First-principles data

stannite Cu2CdSnSe4 [I-42m], Na substituting for Sn, 1 in 4; HSE; calculated widest gap near the Fermi level: 0.525 eV; calculated gap between filled and empty levels: 0.000 eV; vs experimental value: undoped Cu2CdSnSe4 (stannite, I-42m): band gap = 0.94 eV (300 K, direct, average or recommended value)
HfZr2TiSe8 [P3m1], P substituting for Se (site 7 of 8), 1 in 32; HSE06+D3(BJ); calculated widest gap near the Fermi level: 0.492 eV; calculated gap between filled and empty levels: 0.000 eV
strontium orthostannate (Sr2SnO4) [P42/ncm], Ru replacing Sn, site fraction 1/4; TPSSh (remark: doubtful); calculated widest gap near the Fermi level: 1.250 eV; vs experimental value: undoped Sr2SnO4 (Cmce): optical gap = 4.6 eV (roughly, at an unstated temperature, by optical absorption)
GeBi4Se7 [P-3m1], Pb replacing Bi (site 2 of 2), site fraction 1/12; vdW-DF2; calculated widest gap near the Fermi level: 0.376 eV; calculated gap between filled and empty levels: 0.000 eV
Sc2MnS4 [Fd-3m]; r2SCAN+rVV10 (remark: not the ground state); calculated widest gap near the Fermi level: 1.036 eV; calculated gap between filled and empty levels: 1.036 eV
wurtzite InAs [P63mc]; CAM-B3LYP; calculated widest gap near the Fermi level: 2.481 eV; calculated gap between filled and empty levels: 2.481 eV; vs experimental value: InAs (wurtzite, P63mc): band gap = 0.48 eV (nanostructure, 10 K, polarized photocurrent spectroscopy)
MgB4 [Pnma]; N12-SX; calculated widest gap near the Fermi level: 0.648 eV; calculated gap between filled and empty levels: 0.648 eV
ordered Sn0.25Si0.25Ge0.5 [Pmc21], Pb replacing Sn (site 1 of 2), site fraction 1/8; Hartree-Fock; calculated widest gap near the Fermi level: 5.223 eV; calculated gap between filled and empty levels: 5.223 eV
Be2Cd2Zn3S7 [Cm]; SCAN+rVV10; calculated widest gap near the Fermi level: 2.538 eV; calculated gap between filled and empty levels: 2.538 eV
In2Ga4P5Sb [Cm], neutral In-site vacancy (next to 4 P), cell size N_atoms = 36; HSE (remark: doubtful: differences from other cells or methods may come from unequal k-meshes, smearings or other settings); calculated widest gap near the Fermi level: 0.880 eV; net spin moment of the cell: 1 μB; largest spin moment on one atom: 0.231 μB
Mg3Zn4O7 [Imm2], In replacing Mg (site 2 of 2), site fraction 1/6; HSE; calculated widest gap near the Fermi level: 2.349 eV; calculated gap between filled and empty levels: 0.000 eV
Y3BiO6 [R-3], Ge substituting for Bi (site 2 of 2), 1 in 4; HSE; calculated widest gap near the Fermi level: 1.629 eV; calculated gap between filled and empty levels: 1.204 eV; net spin moment of the cell: 1 μB; largest spin moment on one atom: 0.285 μB
H6AlO4Br [C2/c], Cl replacing Br, site fraction 1/4; BEEF-vdW; calculated widest gap near the Fermi level: 4.925 eV; calculated gap between filled and empty levels: 4.925 eV
zircon lutetium orthovanadate, P replacing O, with 12.5% phosphorus; vdW-DF-cx (remark: doubtful); calculated widest gap near the Fermi level: 0.550 eV; vs experimental value: undoped LuVO4 (I41/amd): band gap = 3.76 eV (optical absorption)
CaAl2B2O7 [R32], Ga replacing Al, site fraction 1/8; HISS; calculated widest gap near the Fermi level: 7.340 eV; calculated gap between filled and empty levels: 7.340 eV
Ba2PI [R-3m], neutral P-on-I antisite, cell size N_atoms = 28; r2SCAN+D4; calculated widest gap near the Fermi level: 1.373 eV; calculated gap between filled and empty levels: 0.020 eV